First-principles data

DFT-HSE06 predicts that Mg2YAg (space group Imm2) has a computed electronic band gap of 0.0 eV. DFT-HSE06 predicts that AuCu (space group R$\bar{3}$m) has a computed electronic band gap of 0.0 eV. DFT (LDA) gives RuAl$_{2}$(101) surface (space group I4/mmm) (film 8.8 angstroms in thickness) a computed electronic band gap of 0.0 eV. As measured, bulk RuAl2 (Fddd) has a band gap of 0.3 eV (polycrystal, 95% dense, Arrhenius fit of resistivity above 500 K). mTASK predicts that YAgCuIn(110) surface (space group F$\bar{4}$3m) (film 9.5 angstroms in thickness) has a computed electronic band gap of 0.0 eV. DFT-PBEsol predicts that LuYO$_{4}$(010) surface (space group Cm) (film 7.3 angstroms in thickness) has a computed electronic band gap of 2.7 eV. PBEsol+DMFT gives a (110)-oriented slab of Ir$_{2}$CoZn (about 8 Å thick, with ruthenium in place of the outermost cobalt) a computed electronic band gap of 0.0 eV. r2SCAN+rVV10 predicts that Ba$_{6}$PtS$_{5}$(010) surface (space group C2/m) (film 6.7 angstroms in thickness) has a computed electronic band gap of 1.2 eV. DFT-HSE06 gives Sc$_{2}$FeSi$_{2}$ (space group C2/m) a computed electronic band gap of 0.0 eV. HISS gives SrCu$_{4}$Ga$_{4}$ (space group I4/m) a computed electronic band gap of 0.0 eV. DFT-r2SCAN gives a (110)-oriented slab of MgAuSb (around 11 Å in thickness, indices relative to the ordered structure's axes) a computed electronic band gap of 0.0 eV. HISS gives the (11-20) surface of La2NiTiO6 (space group R-3) (5.6 Å film) (remark: not the ground state) a computed electronic band gap of 4.8 eV. DFT-r2SCAN predicts that Ru$_{3}$RhPt$_{2}$(11$\bar{2}$0) surface (space group P3m1) (film 5.4 angstroms in thickness) has a computed electronic band gap of 0.0 eV. DFT-HSE06 predicts that Ag$_{2}$CdSiS$_{2}$Se$_{2}$(110) surface (space group Fmm2) (film 14.1 angstroms in thickness) has a computed electronic band gap of 1.5 eV. r2SCAN+rVV10 gives VCr$_{3}$(001) surface (space group Cmcm) (film 6.0 angstroms in thickness) a computed electronic band gap of 0.0 eV. HISS predicts that SnGe3 (space group R-3) has a computed electronic band gap of 0.0 eV. WC gives NbMo(100) surface (space group P4/nmm) (film 9.0 angstroms in thickness) a computed electronic band gap of 0.0 eV. DFT-HSE06 gives triuranium octoxide(100) surface (space group Cmmm) (film 3.5 angstroms in thickness) (remark: doubtful) a computed electronic band gap of 1.4 eV. In the lab, U3O8 (Amm2) shows a band gap of 1.89 eV (film, UV-vis spectroscopy). DFT-HSE06 gives the (100) surface of TaAlB (space group Cmcm) (8.2 Å film) a computed electronic band gap of 0.0 eV. PBEsol0 gives CsRbOsO$_{4}$ (space group I$\bar{4}$) a computed electronic band gap of 3.4 eV. DFT-r2SCAN predicts that KAgC$_{2}$(110) surface (space group P4/mmm) (film 9.0 angstroms in thickness) has a computed electronic band gap of 2.7 eV. HISS predicts that AcSCl (space group F$\bar{4}$3m) has a computed electronic band gap of 5.1 eV. DFT-HSE06 predicts that a (11$\bar{2}$0)-oriented slab of ruthenium monoboride (about 7 Å thick, with cobalt in place of the outermost ruthenium) has a computed electronic band gap of 0.0 eV. r2SCAN+D3(BJ)-ATM predicts that ScHfAg(110) surface (space group Pnma) (film 8.5 angstroms in thickness) has a computed electronic band gap of 0.0 eV. GW (G₀W₀@PBEsol) predicts that Sn2GeSi3N8 (space group Cc) has a computed electronic band gap of 3.3 eV. HSE12 predicts that MgCdSSe(11$\bar{2}$0) surface (space group P3m1) (film 4.2 angstroms in thickness) has a computed electronic band gap of 4.0 eV. DFT-PBEsol gives a (010) film of TlCdSb (about 10 Å thick, with In for the outermost Tl) (remark: doubtful: the gap is so narrow that the bands may be crossed or inverted) a computed electronic band gap of 0.1 eV. HISS gives LaCu$_{2}$F$_{6}$(110) surface (space group C2/m) (film 7.4 angstroms in thickness) a computed electronic band gap of 0.9 eV. optPBE-vdW gives Ti$_{4}$CuZn(110) surface (space group P4/mmm) (film 8.2 angstroms in thickness) a computed electronic band gap of 0.0 eV. r2SCAN+SOC gives BaAg$_{2}$GaGe(100) surface (space group P4/nmm) (film 6.8 angstroms in thickness) a computed electronic band gap of 0.0 eV. DFT-HSE06 gives BaMgCu$_{2}$(11$\bar{2}$0) surface (space group R$\bar{3}$m) (film 6.8 angstroms in thickness) a computed electronic band gap of 0.0 eV. DFT-HSE06 predicts that Ge$_{2}$Sb$_{2}$Se$_{5}$ (space group Cm) has a computed electronic band gap of 0.2 eV. DFT-HSE06 predicts that a (100) film of ZrCo2P2 (about 7 Å thick (on the ordered crystal's own axes)) has a computed electronic band gap of 0.0 eV.